Calculated properties

Task: estimate the DFT (PBEsol) result for hexagonal hafnium mononitride (HfN) [#194].
Answer: volume 11 Å³/atom
In experiments on HfN (Fm-3m), the volume is 11.53 Å³/atom (diffraction).

Q: What does r2SCAN meta-GGA give for orthorhombic ZnHgTe2 [#31]?
A: The calculated smallest direct gap is 0.460 eV.

Q: What does DFT (PBEsol) give for the tetragonal Zn2PdZr2 (100) surface [#127] (d_slab = 10.0 Å)?
A: The mean distance to the nearest neighbour is 2.623 Å, the distance between the film's outermost nuclei is 8.855 Å and the shortest distance between two atoms is 2.468 Å.

Q: What does r2SCAN+D3(BJ)-ATM+SOC give for the tetragonal In4La5Sr (110) surface [#123] (d_slab = 8.3 Å)?
A: The work function is 3.0 eV.

Q: What does HSE06 hybrid DFT give for a substitutional silver impurity at the palladium site (Ag_Pd) in monoclinic PdMnO4 [#14] (site fraction 1/6)?
A: The calculated widest gap near the Fermi level is 0.838 eV, the calculated gap between filled and empty levels is 0.838 eV, the net spin moment of the cell is 1 μB and the largest spin moment on one atom is 2.674 μB.

Q: What does SOGGA give for rhombohedral Zr2Hf3C2N3 [#160]?
A: The density of states within about 0.4 eV of the Fermi level is 0.249 states/eV per atom.

Task: estimate the DFT-LDA result for a substitutional carbon impurity at the nitrogen site (C_N) (site 7 of 8) in tetragonal Cr3Ti5N8 [#99] (12.5% C doping).
Answer: density of states within about 0.4 eV of the Fermi level 0.585 states/eV per atom, spin polarisation near the Fermi level 9.97 %, net spin moment of the cell 4.213 μB and largest spin moment on one atom 1.912 μB

Task: estimate the DFT-LDA result for a (100)-cut slab of Tc2P3 (roughly 10 Å in thickness, outermost P sites occupied by Sb).
Answer: density of states within about 0.2 eV of the Fermi level 0.538 states/eV per atom

Q: What does HSE06 hybrid DFT give for rhombohedral Al4Ni2RhIr [#166]?
A: The calculated band gap is 0.0 eV.

Task: estimate the r2SCAN meta-GGA result for a (0001)-cut slab of Cu2Ni3Co (roughly 12 Å in thickness, outermost Ni sites occupied by Pt).
Answer: calculated band gap 0.0 eV

Task: estimate the DFT-LDA result for a neutral magnesium-on-indium antisite (Mg_In) (site 2 of 2) in rhombohedral VIn2MgO6 [#146] (relative to the pure elements, supercell of 40 atoms) (remark: doubtful: it includes the strain energy of another functional's geometry).
Answer: formation energy -2.5 eV

Q: What does MN15 give for monoclinic BiSb3Te3 [#12] (remark: doubtful)?
A: The calculated widest gap near the Fermi level is 0.485 eV and the calculated gap between filled and empty levels is 0.485 eV.